r2SCAN run on Tm-In-Sn compound Tm6InSn [No. 225] (remark: 4f moments left out) finished: magnetization M = 0.41 μ_B/atom
PBE run on tantalum molybdenum nitride Ta3MoN4 [No. 187] finished: calculated density = 13.43 g/cc, energy above the convex hull of competing phases = 40 meV per atom, E_coh = 7.40 eV/atom, density of states at the Fermi level = 0.43 per eV per atom
r2SCAN run on rhombohedral Th2Fe7 [R-3m] finished: cell volume per atom = 16.0 Å³ per atom; vs observed: Th2Fe7 (P63/mmc): volume 16.08 Å³/atom (diffraction)
HSE06 run on RbAuTe2 [P4/mbm] finished: calculated electronic band gap = 1.35 eV
r2SCAN run on TaO2Cl [No. 14] finished: cell volume per atom = 17.2 Å³ per atom
RPBE run on rubidium bismuth oxide RbBiO3 [No. 143], compare: structure finished: RPBE equilibrium volume = 20.73 Å³ per atom, energy of formation E_f at the RPBE level = -0.988 eV/atom
the learned potential PET-MAD, at its own relaxed structure and not DFT's run on Y-Rh-Al compound YRh4Al4 [No. 129] finished: MLIP-relaxed volume = 15.77 Å³ per atom, E_f (MLIP energies, MLIP-relaxed geometries) = -1.040 eV/atom, formation energy with respect to competing phases, with relaxations and energies from the same ML interatomic potential = 58 meV per atom
r2SCAN run on Ca-Mn-Sn compound CaMn2Sn2 [No. 139] finished: cell volume per atom = 23.7 Å³ per atom
r²SCAN+U run on Na11Ni5O16 [Cm] (remark: the magnetic order is undecided) finished: highest magnetic moment on any atom = 0.72 μB
r2SCAN run on palladium phosphide PdP2 [No. 62] finished: cell volume per atom = 17.0 Å³ per atom
r2SCAN run on AcGe [Cmcm] finished: magnetization M = 0.00 μ_B/atom
LAK run on cesium potassium sodium phosphide CsKNaP [No. 187] finished: calculated density = 2.70 g/cc
PBE run on manganese hafnium tantalum oxide MnHfTaO6 [No. 7] finished: cell volume per atom = 11.9 Å³ per atom
r²SCAN+U run on Fe3O(TeO3)3Cl [No. 14] finished: calculated density = 5.03 g/cc, energy above the convex hull of competing phases = 1 meV per atom
optB86b-vdW run on magnesium zirconium platinum antimonide MgZrPt2Sb2 [No. 115] finished: magnetization M = 0.00 μ_B/atom
r²SCAN+U run on cesium cobalt chromium chloride CsCoCrCl6 [No. 216] finished: heat of formation = -1.36 eV/atom